## B2 PdBe [Pm-3m]
PBE results
formation energy: -0.6 eV per atom

## CsNi₅SnSe₂ [P4/mmm]
PBE results
formation energy: -0.4 eV per atom

## ThIr₂ [Fd-3m]
r2SCAN results
formation energy: -0.9 eV per atom
experiment: formation enthalpy -234 kJ/mol (high-temperature direct synthesis calorimetry)

## VW₂B₄ [P4₂/mmc]
r2SCAN results
formation energy: -0.5 eV per atom

## NaLaSiSe4 [I-4]
r²SCAN+rVV10 results
formation energy: -1.3 eV per atom

## BaPdZn [P4/nmm]
r2SCAN results
formation energy: -0.5 eV per atom

## YOCl [Pmmn]
r²SCAN+D4 results
formation energy: -3.4 eV per atom
experiment: YOCl (P4/nmm): formation enthalpy -1005 kJ/mol (powder, 298 K, solution calorimetry in 4 N HCl)

## wolframite-type GaTaO4 [P2/c]
r2SCAN results
formation energy: -2.7 eV per atom

## Y2CuO2BrCl2 [Pm], no spin
r²SCAN+rVV10 results
formation energy: -2.7 eV per atom

## Tb₂HfN₂S₂ [R3m]
r2SCAN results
formation energy: -2.1 eV per atom

## Ba₂ThC₆ [P2₁/c]
r²SCAN+rVV10 results
formation energy: -0.2 eV per atom

## BaPdAg [P6₃/mmc]
PBEsol results
formation energy: -0.3 eV per atom

## YZrNi₂ [P2₁/m]
r2SCAN results
formation energy: -0.4 eV per atom

## KAg₂ScCl₆ [P2₁]
r²SCAN+rVV10 results
formation energy: -1.7 eV per atom

## CeNiBi [P6₃/mmc]
r²SCAN+rVV10 results
formation energy: -0.6 eV per atom

## GaRhCl₆ [Fdd2]
r2SCAN results
formation energy: -1.1 eV per atom